Simulation summary

FeCo2Ni9 [P4/mmm] (at 2 GPa) was studied in PBEsol, where its volume change equals -0.848 %.
In experiments on C5H6N2O5 (P-1) at ambient pressure, the volume is 9.51 Å³/atom (298 K, diffraction). Within HSE06+D3, C5H6N2O5 [P-1] (external pressure of 6 GPa) is found to have an average volume per atom of 7.3 Å3/atom.
W2Ru5Ni [Amm2] (-2% biaxial strain in the (001) plane) was studied in HSE06, where its electronic DOS in a window of about ±0.2 eV centered on the Fermi energy equals 0.398 states/eV per atom.
Within HSE06+D3, Li4H16Sb3PC4O12 [P1] is found to have a calculated smallest valence-to-conduction band gap at the same k-point of 5.116 eV.